Calculated properties

Compound & Symmetry & Case & Theory & Average volume per atom [Å³/atom] & observed \\
\hline
In2GaAlSe6 & P-6m2 & - & PBE & 25.4 & - \\
rhombohedral BiFeO$_{3}$ & R3c, rhombohedral & - & MACE-MPA-0 (machine-learned potential) & 13.1 & volume = 12.47 Å³/atom (295 K, diffraction) \\
defect chalcopyrite CdGa2Se4 & I-4 & - & PBEsol & 25.2 & volume = 25.28 Å³/atom (diffraction) \\
hexagonal SnC & P6$_{3}$mc, hexagonal & initialized in form 2 of P63mc & r2SCAN & 16.1 & - \\
monoclinic Cd$_{6}$S$_{5}$Se & Cm, monoclinic & (001)-plane biaxial strain: +3% & Stillinger-Weber (force field) & 26.3 & - \\
RbVMnO6 & Imma & +0.75% biaxial strain in the (100) plane & SevenNet-0 (machine-learned potential) & 14.2 & - \\
trigonal ordered CdSe$_{0.5}$Te$_{0.5}$ & P3m1, trigonal & - & PBEsol & 31.2 & - \\
monoclinic SnSi$_{5}$C$_{6}$ & C2, monoclinic & 10 GPa & LDA & 10.5 & - \\
orthorhombic tridymite (SiO$_{2}$) & C222$_{1}$, orthorhombic & - & r2SCAN & 14.9 & volume = 15.08 Å³/atom (diffraction) \\
orthorhombic ordered Ga$_{0.25}$Al$_{0.75}$As$_{0.75}$Sb$_{0.25}$ & Ima2, orthorhombic & - & GFN1-xTB (tight binding) & 23.2 & - \\
Pd & Fm-3m & -1% biaxial strain in the (001) plane & GFN1-xTB (tight binding) & 15.8 & unstrained Pd (Fm-3m): volume = 14.71 Å³/atom (diffraction) \\
trigonal Cs$_{2}$PtC$_{2}$ & P-3m1, trigonal & (10-10)-plane biaxial strain: -0.75% & r2SCAN & 29.1 & unstrained Cs2PtC2 (P-3m1): volume = 28.71 Å³/atom (diffraction) \\
CoPt & Pm-3m & at 6 GPa & revPBE & 13.6 & CoPt (P4/mmm) at ambient pressure: volume = 13.34 Å³/atom (diffraction) \\
rhombohedral BiSbSTe$_{2}$ & R3m, rhombohedral & - & PET-OMat-S (machine-learned potential) & 30.2 & - \\
Ga4P3Sb & Amm2 & - & PET-OMAD-S (machine-learned potential) & 22.0 & - \\
NaNbN2 & R-3m & - & optB88-vdW & 12.1 & - \\
orthorhombic GeBi$_{2}$S$_{2}$Te$_{2}$ & Imm2, orthorhombic & - & PET-OMAD-S (machine-learned potential) & 28.9 & - \\
ZrWN2 & P-3m1 & - & r2SCAN & 11.0 & - \\
MgCd2HgTe4 & Cm & +1.2% uniaxial strain along [001] & WC & 34.5 & - \\
orthorhombic Sc$_{3}$RuC$_{4}$ & Immm, orthorhombic & - & LDA & 11.0 & volume = 11.51 Å³/atom (293 K, diffraction) \\
orthorhombic PtSi & - & -1.6% axial strain in the [001] direction & PET-OMAD-S (machine-learned potential) & 14.8 & unstrained PtSi (Pnma): volume = 14.95 Å³/atom (diffraction) \\
monoclinic CdZnV$_{2}$O$_{7}$ & C2, monoclinic & (001)-plane biaxial strain: +0.75% & PET-OMat-S (machine-learned potential) & 13.8 & - \\
rhombohedral Pb$_{3}$AsPO$_{8}$ & R3m, rhombohedral & 4 GPa & PET-OMat-S (machine-learned potential) & 13.9 & - \\
monoclinic CdBiO$_{2}$Cl & P2$_{1}$/m, monoclinic & +0.5% axial strain in the [001] direction & PBE+D3(BJ) & 19.1 & unstrained CdBiO2Cl (P21/m): volume = 18.65 Å³/atom (293 K, diffraction) \\